Within PET-OMAD-S (machine-learned potential), Ge3Si [No. 12] (-0.8% biaxial strain in the (100) plane) is found to have a minimum optical phonon frequency ω_min at the Γ point (imaginary modes negative) of 79.01 1/cm. C2SiSn [No. 156] was studied in LDA, where its minimum optical phonon frequency ω_min at the Γ point (imaginary modes negative) equals 83.32 1/cm. Within GGA-PBE, quartz-type GeO2 (-1.2% biaxial strain in the (0001) plane) is found to have a minimum optical phonon frequency ω_min at the Γ point (imaginary modes negative) of 116.7 1/cm, an ε∞ (isotropic average) of 3.157, an orientationally averaged refractive index in the long-wavelength limit of 1.777 and a birefringence n∥ − n⊥ relative to the optic axis of 0.039. In the lab, unstrained GeO2 (P42/mnm) shows an electronic permittivity of 4.4 (along c). In the lab, unstrained GeO2 (hexagonal, P3121) shows a size of the birefringence of 0.04. In the lab, unstrained GeO2 (quartz, P3121) shows a refractive index of 1.735. Within PET-OMat-S (machine-learned potential), N2NbTa [No. 6] is found to have a minimum optical phonon frequency ω_min at the Γ point (imaginary modes negative) of 106.2 1/cm. O9Pb3Sn2Zr [No. 35] was studied in MACE-MPA-0 (machine-learned potential), where its minimum optical phonon frequency ω_min at the Γ point (imaginary modes negative) equals -64.00 1/cm. Within GGA-PBEsol, Ga3AsP2O12 [C2] (+1.6% biaxial strain in the (100) plane, other dimensions held) is found to have a minimum optical phonon frequency ω_min at the Γ point (imaginary modes negative) of 45.01 1/cm, an ε∞ (isotropic average) of 2.840 and an orientationally averaged refractive index in the long-wavelength limit of 1.685. BInPSb [No. 25] was studied in MACE-MPA-0 (machine-learned potential), where its minimum optical phonon frequency ω_min at the Γ point (imaginary modes negative) equals 60.97 1/cm. Nb3SbSnZr3 [No. 146] was studied in PET-OMat-S (machine-learned potential), where its minimum optical phonon frequency ω_min at the Γ point (imaginary modes negative) equals 68.48 1/cm. Within GGA-PBEsol, wurtzite BeO [No. 186] (+0.8% uniaxial strain along [0001]) is found to have a minimum optical phonon frequency ω_min at the Γ point (imaginary modes negative) of 321.4 1/cm and an ε∞ (isotropic average) of 3.127. When unstrained BeO (wurtzite, P63mc) is measured, the electronic permittivity is 2.95. Within r²SCAN, MgO2Zn [No. 26] (+1% uniaxial strain along [100]) is found to have a minimum optical phonon frequency ω_min at the Γ point (imaginary modes negative) of 101.5 1/cm, an ε∞ (isotropic average) of 3.394 and an orientationally averaged refractive index in the long-wavelength limit of 1.842. Within MACE-MPA-0 (machine-learned potential), GeN4PbSi [No. 6] is found to have a minimum optical phonon frequency ω_min at the Γ point (imaginary modes negative) of 38.91 1/cm. Within r²SCAN, As3Ga5PSb [No. 160] (on the lattice of In5PAs3Sb) is found to have a minimum optical phonon frequency ω_min at the Γ point (imaginary modes negative) of 40.07 1/cm.